Computed values

We ran RPBE on GePbCSn (P3m1) (+1.5% biaxial strain in the (0001) plane) and found that its volume is 26.7 Å³ per atom.
We ran PBE0 on trigonal carborundum (SiC) (P3m1) and found that its calculated band gap is 3.43 eV. In the lab, SiC (8-layer polytype, P63mc) shows a band gap of 2.8 eV (optical).